First-principles data

With DFT-PBE, we obtain for a two-dimensional structure of ordered InI0.625Cl0.375 (remark: doubtful: the cell and its end members may not have kept one structure) an energy of mixing from InI and InCl as such sheets of 20.92 meV/atom.
With DFT-PBEsol, we obtain for the (11-20) surface of PbHCl [P63/mmc] (7.8 Å film) an ionization energy of 4.40 eV.
Calculations on the (0001) surface of Cu2ZrP2 [P-3m1] (6.1 Å film) with DFT-PBEsol yield a density of states within about 0.2 eV of the Fermi level of 0.196 states/eV per atom.
With rev-vdW-DF2, we obtain for a neutral nitrogen vacancy (V_N) in boron nitride [Fmm2, #42] (cell size N_atoms = 24) a mean outward shift of the defect site's first shell of neighbours of -0.094 Å and a largest shift of a host atom of 0.113 Å.
With DFT-r2SCAN, we obtain for the (11-20) face of intermetallic MoRu [P-6m2, #187] (5.5 Å thick film) a work function of 4.37 eV.
With DFT-PBE, we obtain for the (110) surface of SrCa [P4/mmm] (17.3 Å film) a surface energy of 0.40 J/m².
Calculations on the (11-20) face of WC-type tantalum(III) nitride (8.8 Å thick film) with optB86b-vdW yield a density of states within about 0.2 eV of the Fermi level of 0.510 states/eV per atom.
Calculations on stannic sulfide [Fd-3m, #227] with DFT-PBE yield a lattice constant a of 10.56 Å.
Calculations on ZrMoN2 [P-6m2] with AM05 yield a formation energy of -1.16 eV per atom.
With DFT-PBEsol, we obtain for a neutral titanium vacancy (V_Ti) (site 1 of 2) in lead titanium oxide PbTi3O8 [Cmmm, #65] (cell size N_atoms = 24) a net spin moment of the cell of 3.997 μB and a largest spin moment on one atom of 0.514 μB.
With rev-vdW-DF2, we obtain for a two-dimensional structure of Br4 Mo1 O4 W1 [Pm, #6] (2 ML) an ionization energy of 6.95 eV.
Calculations on a two-dimensional structure of As1 Hg3 I1 Se4 [P63mc, #186] (layer number N = 1) with DFT (LDA) (remark: doubtful) yield an electron affinity of 4.23 eV.
As measured, Sn3N4 (γ, spinel, Fd-3m) has a density of 7.42 g/cm³. Calculations on beta-tritin tetranitride [P63/m, #176] with DFT-PBEsol yield a lattice constant a of 8.832 Å, a lattice constant c of 3.435 Å, a density of 5.899 g/cm³, a mean distance to the nearest neighbour of 2.030 Å and a shortest distance between two atoms of 2.025 Å.
Calculations on intermetallic MgZn3Cd6In6 [P1, #1] with PET-OMat-S (machine-learned potential) yield a bulk modulus of 39 GPa.
Calculations on the (11-20) surface of VBC [P-6m2] (6.9 Å film) with DFT-PBE yield a work function of 4.92 eV.
Calculations on a neutral gallium vacancy (V_Ga) (site 2 of 3) in ordered Ga1.5Al0.5O3 [Cm, #8] (cell size N_atoms = 40) with DFT-PBE yield a mean outward shift of the defect site's first shell of neighbours of 0.053 Å and a largest shift of a host atom of 0.170 Å.
With PBEsol+D3, we obtain for a two-dimensional structure of indium aluminum telluride InAlTe3 [Cm, #8] (layer number N = 1) (remark: doubtful: the gap is so narrow that the bands may be crossed or inverted) a calculated band gap of 0.11 eV.
With vdW-DF-C09, we obtain for palladium a density of states within about 0.2 eV of the Fermi level of 2.135 states/eV per atom and a mean Fermi velocity of 2.909 10⁵ m/s.
With LDA (VWN), we obtain for a two-dimensional structure of diantimony tritelluride [R-3m, #166] (2 ML) a calculated smallest direct gap of 0.404 eV.
With PET-OMat-S+D3(BJ) (machine-learned potential), we obtain for a two-dimensional structure of Mo2 S2 Se1 Te1 [Cm, #8] (layer number N = 1) a cleavage energy of 0.58 J/m².
In the lab, undoped BaZrO3 (perovskite, Pm-3m) shows a band gap of 5.0 eV (powder, optical spectroscopy). With DFT-PBEsol, we obtain for substitutional chlorine on the oxygen site (Cl_O) (site 1 of 2) in barium zirconium oxide [I4/mcm, #140] (dopant: Cl, 16.7%) a calculated widest gap near the Fermi level of 2.666 eV and a calculated gap between filled and empty levels of 0.000 eV.
In experiments on Fe (Im-3m), the mean surface energy is 2.1 J/m² (generally measured just below the melting point). Calculations on the (1 1 0) face of bcc elemental iron [Im-3m, #229] (11.9 Å thick film) with PET-OMat-S (machine-learned potential) yield a surface energy of 2.58 J/m².
Calculations on the (010) surface of LiBC5 [Amm2] (7.6 Å film) with DFT-PBE yield an electron affinity of 4.65 eV.
With DFT-PBEsol, we obtain for ZrTi2C [P63/mmc] a lattice constant a of 3.033 Å and a lattice constant c of 15.21 Å.